## grumiplucite (HgBi2S4) (space group C2/m)
r2SCAN results
V/N: 26.2 Å^3/atom
measured: volume = 25.32 Å³/atom (diffraction)